Simulation summary

hafnium vanadium tin sulfide HfV2SnS8 (space group Pm), 2D slab, 1 layer by rVV10 -> formation energy -0.9 eV per atom
calcium hafnium lead oxide Ca2HfPbO6 (space group P2_1/c), (010) face, 8.7 Å film by HSE06 -> surface energy 1.2 J/m²
B2 CoFe (space group Pm-3m), Ir-for-Co substitution, 1 in 16 by optPBE-vdW -> density of states within about 0.4 eV of the Fermi level 0.947 states/eV per atom, spin polarisation near the Fermi level -66.12 %, net spin moment of the cell 70.49 μB, largest spin moment on one atom 2.744 μB
CuIn5 intermetallic (space group I4/mcm) by PBEsol -> density of states within about 0.4 eV of the Fermi level 0.368 states/eV per atom
LaN2 (space group Fm-3m) by PBEsol -> volume 16 Å³ per atom
Ti4Ga5Sn intermetallic (space group P4/m), (110) face, 17.9 Å film by HSE06 -> work function 3.6 eV
ordered Ni2Sn0.5Si0.5O4 (space group F-43m) by rigid-ion Morse (force field) -> bulk modulus 161 GPa
scandium germanide ScGe2 (space group Cmcm), (100) face, 3.9 Å film by HISS -> calculated band gap 0.0 eV [experimental value: bulk ScGe2 (Cmcm): band gap 0 eV (a metal, no gap)]
ordered Sn0.5Ge0.5Sb2Te4 (space group Pm), 2D slab, 2 layers by SCAN+rVV10 (remark: doubtful) -> work function 5.3 eV
AgCuSb (space group I4/mmm), (100) surface, 8.3 Å film by PBEsol -> density of states within about 0.2 eV of the Fermi level 0.392 states/eV per atom
Sb3AsS6, Se-for-S substitution (site 4 of 6) in a sheet, 1 in 18 by r²SCAN (remark: doubtful: it relaxed to a cell whose proportions differ from the given one's by over 8%) -> ionization potential 5.8 eV
hafnium zirconium palladium sulfide HfZrPdS6 (space group P1) by r²SCAN (remark: doubtful: it includes the strain energy of another functional's geometry) -> energy of mixing from Zr2PdS6 and Hf2PdS6 in the P-1 structure -0.241 meV/atom
ZnSiO3 (space group Pnma) by PBEsol -> transverse speed of sound in a polycrystal 5.102 km/s, elastic Debye temperature 833.6 K
magnesium bismuth oxide MgBiO3 (space group R-3) by HSE06 -> lattice constant a 5.554 Å, lattice constant c 14.96 Å, density 7.013 g/cm³, mean distance to the nearest neighbour 2.072 Å, shortest distance between two atoms 2.034 Å
hafnium manganese silicide HfMnSi (space group Pnma), As-for-Si substitution, 25% As by PBEsol+DMFT -> largest lasting moment of a d shell in the paramagnet 1.863 μB, largest instantaneous moment of a d shell 2.573 μB
RbMnP (space group P4/nmm), neutral Mn vacancy, 24-atom cell, from the pure elements by HSE06 (remark: doubtful: it includes the strain energy of another functional's geometry) -> formation energy 1.4 eV
ordered In0.8Ga0.2P0.8As0.2 (100) surface (space group Imm2), 4.1 Å film by r²SCAN -> calculated band gap 1.5 eV
iron germanide Fe5Ge3 (space group C2/c), Co-for-Fe substitution (site 1 of 3), 1 in 20 by r²SCAN -> substitution energy -0.1 eV
barium nickel germanide BaNi2Ge (space group P6_3/mmc), Sn-for-Ge substitution, 1 in 8 by r²SCAN -> lattice constant a 4.166 Å, lattice constant c 11.10 Å, mean distance from the doped site to its 6 nearest neighbours 2.511 Å, change in volume per atom 1.746 %
ordered Cd0.6Zn0.4S0.6Te0.4 (space group Cm), Hg-for-Cd substitution (site 3 of 3), 1 in 9 by SevenNet-l3i5 (machine-learned potential) -> substitution energy 0.9 eV
BaSrSbI (11-20) surface (space group R3m), 7.3 Å film by LDA -> ionization potential 3.0 eV
platinum nickel germanide Pt5NiGe3 (space group Amm2), (010) face, 5.8 Å film by r²SCAN+rVV10 -> surface energy 1.6 J/m²
barium iron fluoride BaFe2F8 (space group C2), neutral vacant Fe site, 33-atom cell, from the pure elements by HSE06 (remark: doubtful: it includes the strain energy of another functional's geometry) -> formation energy 12.9 eV
Y2RhPt5 intermetallic (space group Pbam), neutral interstitial H, 32-atom cell by N12 -> density of states within about 0.4 eV of the Fermi level 0.758 states/eV per atom
La3Y2 intermetallic (space group R-3m), (0001) face, 14.6 Å film by r²SCAN -> surface energy 0.7 J/m²
copper molybdenum selenide Cu2MoSe4 (space group I-42m) by HSE06 -> calculated widest gap near the Fermi level 1.534 eV, calculated gap between filled and empty levels 1.534 eV
L21 Co2MnGa, Mg-for-Co substitution, 1 in 16 by r²SCAN -> density of states within about 0.4 eV of the Fermi level 0.683 states/eV per atom, spin polarisation near the Fermi level 1.03 %, net spin moment of the cell 37.72 μB, largest spin moment on one atom 3.183 μB
TaAlCo2Cu2 (space group Imm2) by PET-OMat-S (machine-learned potential) -> formation energy -0.1 eV per atom
lithium indium selenide LiInSe2 (space group R-3m), (10-10) face, 6.7 Å film by HSE06 -> electron affinity 4.2 eV
Ga4Al3P4As3 (space group Cm), neutral P antisite on the Ga site (site 3 of 4), 42-atom cell by HSE06 -> mean outward shift of the defect site's first shell of neighbours 0.048 Å, largest shift of a host atom 0.224 Å
lanthanum palladium gold germanide LaPdAuGe2 (space group P4/nmm), (100) face, 6.6 Å film by r²SCAN -> surface energy 1.2 J/m²
LiAg3Cu2P2S8 (space group C2) by HSE06 -> volume 20 Å³ per atom